bond-order (force field) predicts that rhombohedral CdZn₃Te₄ [R3m] (ε_[112̄0] = +3%, uniaxial) has an elastic strain energy of 3.276 meV per atom and a tension-positive uniaxial stress of 1.255 GPa. LDA predicts that Be4Se3O [P-43m] has an εs of 9.5. BEEF-vdW gives cubic double perovskite strontium aluminum tantalate an atomic volume of 12.2 Å3/atom. rMS-RPBEl predicts that monoclinic NaICl₂ [C2/c] has an atomic volume of 37.0 Å3/atom. r²SCAN+rVV10 gives trigonal HfZrSe₃Te [P3m1] ((0001) in-plane biaxial strain of +1%) a minimum optical phonon frequency ω_min at the Γ point (imaginary modes negative) of 22.46 cm^-1. r²SCAN predicts that monoclinic TaNb₃As₂P₂ [Cm] ((001) in-plane biaxial strain of -2.4%) has an elastic strain energy of 18.62 meV per atom and a ⟨σ∥⟩ (tension positive) of -7.615 GPa. PET-OMat-S (machine-learned potential) predicts that tetragonal CsKNa₂Te₂ [P4mm] ((110) in-plane biaxial strain of +1.2%) (remark: without LO-TO splitting) has a maximum zone-center phonon frequency (no LO-TO splitting) of 169 cm^-1. GGA-PBEsol predicts that tetragonal Ag₄Co [I4/m] has a density of states within about 0.2 eV of the Fermi energy of 0.780 states/eV per atom, a spin polarization ratio near the Fermi energy of -62.94 % and a highest spin moment of any atom of 1.707 Bohr magnetons. r²SCAN gives TaB [Cmcm] (+0.75% uniaxial strain along [001]) a maximum distance from Ta to its first-shell neighbors of 2.554 angstrom and an average transverse strain of -0.170 %. r²SCAN predicts that rhombohedral NaAgYInI₆ [R3] ((0001) in-plane biaxial strain of -2%) (remark: without LO-TO splitting) has a maximum zone-center phonon frequency (no LO-TO splitting) of 162 cm^-1. PBE0 gives orthorhombic Ca₄OS₃ [Pmn2₁] (+3.6% shear, axes [100] and [010]) a minimum optical phonon frequency ω_min at the Γ point (imaginary modes negative) of 48.04 cm^-1. HSE predicts that trigonal TiTa₂CN₂ [P3̄m1] has a computed Eg of 0.00 eV. PET-OMat-S (machine-learned potential) predicts that trigonal V₃Mo₃Al₂C₄ [P3̄m1] has a formation energy per atom of -0.33 eV/atom. HSE06+D3(BJ) predicts that ZrV2S3Se3 [P3m1] has a density of states within about 0.2 eV of the Fermi energy of 0.211 states/eV per atom, a spin polarization ratio near the Fermi energy of 74.77 % and a highest spin moment of any atom of 1.232 Bohr magnetons. GGA-PBEsol gives Heusler TaNi₂Al ((001) in-plane biaxial strain of -0.5%) (remark: without LO-TO splitting) a maximum zone-center phonon frequency (no LO-TO splitting) of 307 cm^-1. r²SCAN+D3(BJ) predicts that PtSeSO8 [Cm] (-1.6% biaxial strain in the (010) plane) (remark: without LO-TO splitting) has a maximum zone-center phonon frequency (no LO-TO splitting) of 1352 cm^-1. rev-vdW-DF2 gives trigonal HfMoSe₃Te [P3m1] an atomic volume of 24.4 Å3/atom. GGA-PBEsol predicts that monoclinic GeSi₂ [C2/m] has a transverse sound velocity vt of the polycrystalline aggregate of 4.138 km s⁻¹ and a Debye temperature (elastic) of 495.3 K. SCAN+rVV10 predicts that rhombohedral InAl₄N₅ [R3̄m] has a hole eff. mass (directional harmonic avg.) of 0.827 m_0. AM05 gives trigonal MgHgZnSe₃ [P3m1] an atomic volume of 26.0 Å3/atom. r²SCAN+D3(BJ) predicts that rhombohedral Cs₃K₂AuSb₂ [R3̄m] has a computed smallest valence-to-conduction band gap at the same k-point of 1.703 eV. vdW-DF3-opt2 predicts that wurtzite boron phosphide has an atomic volume of 11.7 Å3/atom. In the lab, BP (F-43m) shows a volume of 11.77 Å³/atom (diffraction). HSEsol gives hexagonal Hf₃N [P6₃22] a minimum optical phonon frequency ω_min at the Γ point (imaginary modes negative) of 91.69 cm^-1. HSE gives Sc4AuGa3 [P4/mmm] a computed Eg of 0.00 eV.